Computed values

Formula & Space group & Case & Theory & Remark & Result & lab value \\
\hline
La$_{2}$WMoN$_{6}$ & Pmm2 & under an applied pressure of 10 GPa & DFT-PBE & - & lattice constant a 3.916 Å; lattice constant b 7.831 Å; lattice constant c 4.095 Å; density 8.485 g/cm³; mean distance to the nearest neighbour 2.034 Å; shortest distance from Mo to its first shell of neighbours 1.792 Å & - \\
Mn$_{5}$SbO$_{8}$ & R-3m & - & PBE+U & - & theoretical gap between filled and empty bands at the mesh's k-points, which can be wider than the band gap (0 if under 0.1 eV) 0.00 eV & - \\
Ba2Zr2Ti3O12 & R-3 & - & DFT-PBEsol & - & lattice constant a 5.394 Å; lattice constant c 28.43 Å; density 5.513 g/cm³; mean distance to the nearest neighbour 1.999 Å & - \\
PbGeCS & P3m1 & (0001)-plane biaxial strain: -1% & PBE+D3(BJ) & - & lattice constant a 3.362 Å; lattice constant c 8.061 Å; density 6.817 g/cm³; mean distance to the nearest neighbour 2.287 Å; shortest distance from Pb to its first shell of neighbours 2.636 Å; longest distance from Pb to its first shell of neighbours 2.636 Å & - \\
PbCrTe3 & - & sheet & DFT-PBEsol & - & net moment 0.56 μB/atom & - \\
PtNiSi$_{2}$ & Pmc2$_{1}$ & (001)-plane biaxial strain: -1.5% & DFT-PBE & - & longest distance from Si to its first shell of neighbours 2.757 Å; strain normal to the (001) plane 1.355 % & - \\
Sn$_{2}$PtS$_{5}$Se & P3m1 & ε_[0001] = -1%, uniaxial & PBE+D3(BJ) & - & mean transverse strain 0.118 % & - \\
GaAlAsSb & P3m1 & -1% uniaxial strain along [1-100] & DFT-r2SCAN & doubtful: the gap is so narrow that the bands may be crossed or inverted & theoretical smallest direct gap 0.052 eV & - \\
Hg$_{3}$SnS$_{2}$Te$_{2}$ & P4/mmm & - & PET-OMat-S (machine-learned potential) & - & volume 26.6 Å³/atom & - \\
LaMn$_{2}$Si$_{2}$ & I4/mmm & - & DFT-PBEsol & - & net moment 0.72 μB/atom & saturation moment per atom = 0.616 μB (ThCr2Si2 type, powder, 4.2 K, at 20 kOe, Faraday method) \\
zinc-blende SnGe & - & - & DFT-r2SCAN & without LO-TO splitting & top optical phonon 238 cm-1 & - \\
3C-carborundum & F-43m & - & B3LYP & - & theoretical band gap 3.07 eV & band gap = 2.2 eV (β (cubic, diamond-type)) \\
La$_{2}$ScAlO$_{6}$ & P4/mmm & - & DFT-HSE06 & - & theoretical smallest direct gap 4.381 eV & - \\
TiNbO4 & I-4m2 & +1.5% uniaxial strain along [100] & DFT (LDA) & - & theoretical band gap 0.00 eV & - \\
Cr$_{2}$SbTe & P-6m2 & (0001)-plane biaxial strain: +1.2% & AM05 & - & density of states within about 0.2 eV of the Fermi level 0.604 states/eV per atom; mean Fermi velocity 4.115 10⁵ m/s; spin polarisation near the Fermi level 30.01 %; largest spin moment on one atom 2.870 μB; energy relative to the unstrained cell 2.781 meV/atom; mean in-plane stress, positive in tension 1.835 GPa & - \\
platinum(IV) sulfide & P-3m1 & - & MACE-MPA-0+D3(BJ) (machine-learned potential) & doubtful: it relaxed to a cell whose proportions differ from the given one's by over 8% & lowest optical phonon at the zone centre (negative if imaginary) 276.8 cm⁻¹ & - \\
rhombohedral elemental antimony & - & under biaxial strain of -3% in the (10-10) plane, other dimensions fixed & vdW-DF-C09 & doubtful & density of states within about 0.2 eV of the Fermi level 0.110 states/eV per atom & - \\
Li$_{2}$SrSnS$_{4}$ & I-42m & under an applied pressure of 2 GPa & DFT-r2SCAN & - & volume 21.4 Å³/atom & Li2SrSnS4 (I-42m) at ambient pressure: volume = 21.94 Å³/atom (296 K, diffraction) \\
FeTi$_{2}$S$_{2}$Se$_{2}$ & C2/m & under an applied pressure of 5 GPa & DFT-PBE & - & density of states within about 0.2 eV of the Fermi level 0.573 states/eV per atom & - \\
potassium hexaiodorhenate(IV) & Fm-3m & - & DFT-PBEsol & not the ground state & largest spin moment on one atom 2.016 μB & - \\
Ca$_{3}$Cu$_{8}$ & Im-3m & - & DFT-PBEsol & - & volume 16.4 Å³/atom & - \\
WZrSi$_{2}$O$_{8}$ & Pm & at the lattice parameters of WGeSi$_{2}$O$_{8}$ & BLYP & - & density of states within about 0.4 eV of the Fermi level 0.199 states/eV per atom & - \\
Cd$_{3}$S$_{2}$Se & P3m1 & - & MACE-MPA-0 (machine-learned potential) & - & volume 27.6 Å³/atom & - \\
SnGe$_{4}$STe$_{4}$ & R3m & uniaxial [11-20] strain of +1.5%, laterally clamped & rev-vdW-DF2 & - & mean electron mass 0.31 m_e & - \\